formula	symmetry	system	functional	remark	result	observed
cubic TiPbO3	-	-	HSE06	-	calculated minimum direct band gap 2.666 eV	-
InTi3N4	Pm-3m	on the lattice of Hf3InN4	PBE	-	net magnetization 0.00 μB/atom	-
InTi	Pm-3m	on the lattice of HfIn	PBE	-	near-Fermi-level density of states (DOS, window half-width ≈ 0.2 eV) 1.228 states/eV per atom; spin polarisation of the electronic states near the Fermi level 39.60 %; max. atomic spin moment m_s 0.624 μ_B	-
chalcopyrite CuInSe2	I-42d	+0.8% uniaxial strain along [110]	HSE06	-	calculated band gap 0.74 eV	unstrained CuInSe2 (I-42d): band gap = 1.04 eV (298 K)
Al4P3Sb	Cm	-	r²SCAN	doubtful	electron effective mass 0.33 m_0	-
CdY2Se4	P3m1	at 1.5 GPa	PBEsol	-	average volume per atom 31.5 Å³/atom	-
MoGeSi	I4mm	-	r²SCAN	-	calculated band gap 0.00 eV	-
Zn3HgMgS5	R3m	-	PBE+D3	doubtful: the cell isn't fully relaxed	electron effective mass 0.15 m_0	-
GeSi2N4	Pm	-0.75% biaxial strain in the (100) plane	PBE	-	electron effective mass 0.41 m_0	-
CsLiPb2Cl6	P4/mmm	at 1.5 GPa	HSE06@PBE	-	calculated band gap 2.80 eV	-
Zr4HfC2N3	R-3m	+2.4% uniaxial strain along [0001]	r2SCAN+rVV10	-	near-Fermi-level density of states (DOS, window half-width ≈ 0.2 eV) 0.247 states/eV per atom	-
YScInN3	Cmmm	-	PET-OMAD-S (machine-learned potential)	-	bulk modulus B 166 GPa	-
LuLaCO	R3m	-	r²SCAN	doubtful: so small a gap may close between the k-points	calculated band gap 0.04 eV	-
ordered In0.5Ga0.5Sb	P3m1	-	BLYP+D3	-	arithmetic mean of the Voigt and Reuss shear moduli 22.67 GPa; VRH Young's modulus 57.19 GPa; elastic stiffness c11 71.94 GPa; elastic stiffness c12 27.10 GPa; elastic stiffness c13 17.12 GPa; elastic stiffness c33 93.74 GPa	-
ScAlO3	C2/m	-0.75% uniaxial strain along [100]	PET-OMat-S+D3(BJ) (machine-learned potential)	-	average volume per atom 11.3 Å³/atom	unstrained ScAlO3 (Pnma): volume = 9.30 Å³/atom (diffraction)
Zr2SrBaO6	P4/mmm	-	optB88-vdW	-	electron effective mass 0.48 m_0	-
Nb2Ru3Co3	P-4m2	-	LDA	-	calculated band gap 0.00 eV	-
fluorite-type TiH2	-	-2.25% biaxial strain in the (110) plane, other dimensions held	WC	-	near-Fermi-level density of states (DOS, window half-width ≈ 0.2 eV) 0.531 states/eV per atom; average v_F 1.992 10⁵ m/s	-
MoTe4Br	P-1	at 4 GPa	LDA (VWN)	-	calculated band gap 0.50 eV	-
HfZr3O8	Pmm2	-	PBEsol	-	average volume per atom 11.1 Å³/atom	-
NbTiBa2O6	P4/mmm	at 10 GPa	revPBE	-	near-Fermi-level density of states (DOS, window half-width ≈ 0.2 eV) 0.188 states/eV per atom	-
ZnCd2S2Se	I-4m2	-1% biaxial strain in the (001) plane	WC	-	average volume per atom 23.6 Å³/atom	-
hcp Pd	P63/mmc	-	GFN1-xTB (tight binding)	-	lowest zone-center optical phonon frequency (negative if imaginary) 61.93 cm^-1	-
ordered Si0.5Sn0.5	Cm	-1% biaxial strain in the (001) plane	GFN1-xTB (tight binding)	-	ΔE vs. the undeformed cell 1.631 meV per atom; mean in-plane normal stress in the tension-positive convention -0.953 GPa	-